KAuSe (#63) | PET-OMat-S (machine-learned potential) | V/N: 32.6 Å^3/atom; vs measured: volume = 29.27 Å³/atom (diffraction)
ScAuO2 (#166), biaxially strained by +2% in the (0001) plane | MACE-MPA-0+D3(BJ) (machine-learned potential) | V/N: 14.2 Å^3/atom
VPdNi2Ge2 (#99), at a pressure of 15 GPa | r²SCAN | V/N: 12.4 Å^3/atom
Ba2AuCu (#160), +1.2% uniaxial strain parallel to [1-100] | HSE06 | V/N: 39.4 Å^3/atom
LaRh2PtB (#123) | PBEsol | V/N: 15.5 Å^3/atom
Ga4AsSb3 (Pmm2) | r²SCAN | V/N: 27.2 Å^3/atom
Cd3HgS3Te (#160) | r²SCAN+rVV10 | V/N: 27.3 Å^3/atom
MgTe (F-43m), -2% uniaxial strain along [110] | AM05 | V/N: 34.2 Å^3/atom; vs measured: unstrained MgTe (P63mc): volume = 33.00 Å³/atom (diffraction)
NbSe2Br2 (#12) | HSE06+D3 | V/N: 26.1 Å^3/atom; vs measured: volume = 25.58 Å³/atom (293 K, diffraction)
FrKCl2 (#166) | HSE12 | V/N: 38.4 Å^3/atom
HfSnS4 (#30) | r²SCAN | V/N: 22.2 Å^3/atom
Y2AsN (#123), at a pressure of 10 GPa | HSE12 | V/N: 18.3 Å^3/atom